{"compound": "Sc2PtCoGa4", "space_group": "Amm2, #38", "method": "SG4", "volume per atom [Å^3/atom]": 15.9}
{"compound": "Sc4CoAu2Ga", "space_group": "R-3m, #166", "method": "DFT-r2SCAN", "volume per atom [Å^3/atom]": 18.2}
{"compound": "HfNb3Pt8", "space_group": "Immm, #71", "method": "DFT-PBEsol", "volume per atom [Å^3/atom]": 16.2}
{"compound": "PbSn2Cd2Te5", "space_group": "I4mm, #107", "method": "DFT-PBEsol", "volume per atom [Å^3/atom]": 29.9}
{"compound": "Ba2PbTiO6", "space_group": "Fm-3m, #225", "method": "PET-OMAD-S (machine-learned potential)", "volume per atom [Å^3/atom]": 14.1}
{"compound": "Ta2Cr3C2N3", "space_group": "P3m1, #156", "system": "biaxially strained by -2.25% in the (0001) plane", "method": "DFT-r2SCAN", "volume per atom [Å^3/atom]": 9.0}
{"compound": "MoAs2", "space_group": "Cmc2_1, #36", "system": "biaxially strained by -1% in the (001) plane", "method": "DFT-PBEsol", "volume per atom [Å^3/atom]": 16.5, "experiment": "unstrained MoAs2 (C2): volume 16.77 Å³/atom (diffraction)"}
{"compound": "MgSn3C4N8", "space_group": "R-3m, #166", "method": "DFT-PBEsol", "volume per atom [Å^3/atom]": 14.5}
{"compound": "Na2CoNiO4", "space_group": "C2/m, #12", "method": "DFT-PBEsol", "volume per atom [Å^3/atom]": 9.5}
{"compound": "Ti3CoPd2Ge3", "space_group": "Amm2, #38", "system": "biaxially strained by +1% in the (001) plane", "method": "DFT-PBEsol", "volume per atom [Å^3/atom]": 14.8}
{"compound": "ordered Al0.5Ga0.5N", "space_group": "P3m1, #156", "system": "uniaxial strain ε = -2.4% along [11-20]", "method": "DFT-HSE06", "volume per atom [Å^3/atom]": 10.7}
{"compound": "BaMg6Ag2Au2", "space_group": "Amm2", "method": "PET-OMAD-S (machine-learned potential)", "volume per atom [Å^3/atom]": 21.7}
{"compound": "wurtzite HgSe", "space_group": "P63mc", "method": "vdW-DF3-opt1", "volume per atom [Å^3/atom]": 29.4, "experiment": "HgSe (F-43m): volume 28.15 Å³/atom (diffraction)"}
{"compound": "CeFe3B2", "space_group": "P6/mmm, #191", "method": "SOGGA", "volume per atom [Å^3/atom]": 10.6}
{"compound": "Zr2TaTe6", "space_group": "C2/m, #12", "method": "r2SCAN+rVV10", "volume per atom [Å^3/atom]": 29.7}
{"compound": "U3O8", "space_group": "Cmmm", "system": "started as Cmmm", "method": "DFT-r2SCAN", "volume per atom [Å^3/atom]": 15.3, "experiment": "U3O8 (C222): volume 15.08 Å³/atom (diffraction)"}
{"compound": "TiSnPt2S8", "space_group": "P2/m, #10", "method": "vdW-DF3-opt1", "volume per atom [Å^3/atom]": 19.3}
{"compound": "2H-CdI2", "space_group": "P-3m1, #164", "method": "r2SCAN+rVV10", "volume per atom [Å^3/atom]": 36.0, "experiment": "CdI2 (P3m1): volume 35.47 Å³/atom (diffraction)"}
{"compound": "In4AlN3As2", "space_group": "Cm, #8", "system": "uniaxial strain ε = -2% along [010]", "method": "DFT-PBEsol", "volume per atom [Å^3/atom]": 18.3}
{"compound": "Sn3Ge12Pb", "space_group": "P3m1", "method": "DFT-PBEsol", "volume per atom [Å^3/atom]": 26.0}
{"compound": "ReB3", "space_group": "R-3m, #166", "system": "biaxially strained by +3% in the (0001) plane", "method": "DFT-r2SCAN", "volume per atom [Å^3/atom]": 9.4}
{"compound": "AuI", "space_group": "Cmcm, #63", "method": "vdW-DF2", "volume per atom [Å^3/atom]": 40.1, "experiment": "AuI (P42/ncm): volume 32.48 Å³/atom (diffraction)"}
{"compound": "RbAlAsH", "space_group": "P6_3mc, #186", "method": "DFT-r2SCAN", "volume per atom [Å^3/atom]": 23.3}
{"compound": "Ta3W2Mo4", "space_group": "P-3m1, #164", "method": "EAM (force field)", "volume per atom [Å^3/atom]": 16.4}